{"compound": "MnBeSi", "space_group": "No. 129", "method": "r2SCAN+rVV10", "volume [Å³/atom]": 11.1}
{"compound": "PbNi3O6", "space_group": "No. 146", "method": "r2SCAN+U", "volume [Å³/atom]": 10.4}
{"compound": "MnMoBr4", "space_group": "No. 112", "method": "r2SCAN+U+rVV10", "volume [Å³/atom]": 30.8}
{"compound": "RbMo3S3", "space_group": "No. 176", "method": "r2SCAN meta-GGA", "volume [Å³/atom]": 22.6}
{"compound": "KN3", "space_group": "No. 152", "experiment": "KN3 (I4/mcm): volume = 16.62 Å³/atom (diffraction)", "method": "HSE06 hybrid DFT", "volume [Å³/atom]": 17.6}
{"compound": "AlAsO4", "space_group": "No. 65", "experiment": "AlAsO4 (P3121): volume = 13.63 Å³/atom (293 K, diffraction)", "method": "r2SCAN meta-GGA", "volume [Å³/atom]": 8.9}
{"compound": "Pr2MgGe2", "space_group": "No. 127", "experiment": "volume = 24.42 Å³/atom (diffraction)", "method": "r2SCAN meta-GGA", "volume [Å³/atom]": 25.0}
{"compound": "InF3", "space_group": "No. 167", "experiment": "volume = 15.19 Å³/atom (diffraction)", "method": "HSE06 hybrid DFT", "volume [Å³/atom]": 16.5}
{"compound": "Ni3Fe2Te2O12", "space_group": "C2", "method": "r2SCAN meta-GGA", "volume [Å³/atom]": 10.2}
{"compound": "BaCaAlRuO6", "space_group": "P1", "method": "r2SCAN meta-GGA", "volume [Å³/atom]": 11.6}
{"compound": "MnNi6GeTe", "space_group": "Cmcm", "method": "r2SCAN+rVV10", "volume [Å³/atom]": 13.3}
{"compound": "Ag2CrO4", "space_group": "I-42d", "experiment": "Ag2CrO4 (Pnma): volume = 13.99 Å³/atom (diffraction)", "method": "r2SCAN+U", "volume [Å³/atom]": 14.2}
{"compound": "RaBa2Po3O9", "space_group": "No. 164", "method": "HSE06 hybrid DFT", "volume [Å³/atom]": 17.2}
{"compound": "NaFeCl4", "space_group": "P21/c", "experiment": "NaFeCl4 (P212121): volume = 26.45 Å³/atom (diffraction)", "method": "r2SCAN+U+rVV10", "volume [Å³/atom]": 22.7}
{"compound": "GdScVB6", "space_group": "No. 51", "method": "DFT (PBE)", "volume [Å³/atom]": 10.1}
{"compound": "Ba3Fe2O8", "space_group": "No. 5", "method": "r2SCAN meta-GGA", "volume [Å³/atom]": 15.5}
{"compound": "Sr2BiCoO6", "space_group": "No. 14", "method": "r2SCAN+U", "volume [Å³/atom]": 13.2}
{"compound": "Li4SeO5", "space_group": "I4/m", "method": "r2SCAN meta-GGA", "volume [Å³/atom]": 8.4}
{"compound": "marcasite CoS2", "experiment": "CoS2 (Pa-3): volume = 14.16 Å³/atom (295 K, diffraction)", "method": "r2SCAN meta-GGA", "volume [Å³/atom]": 14.4}
{"compound": "Mn8Ir2Pt7Ga2", "space_group": "No. 107", "method": "r2SCAN meta-GGA", "volume [Å³/atom]": 15.0}
{"compound": "Pt5HgAs", "space_group": "P4/mmm", "method": "r2SCAN meta-GGA", "volume [Å³/atom]": 16.6}
{"compound": "ZrTa2Ni9", "space_group": "No. 139", "method": "r2SCAN meta-GGA", "volume [Å³/atom]": 12.3}
{"compound": "HfNb3Co8", "space_group": "No. 160", "method": "r2SCAN meta-GGA", "volume [Å³/atom]": 13.1}
{"compound": "AgMnF6", "space_group": "No. 2", "method": "DFT (PBE)", "volume [Å³/atom]": 14.0}